When fluorite O2U is calculated with revPBE+D3, the μ_spin(U) is 1.66 Bohr magnetons. In experiments on it, the ordered moment is 1.74 μB (for U).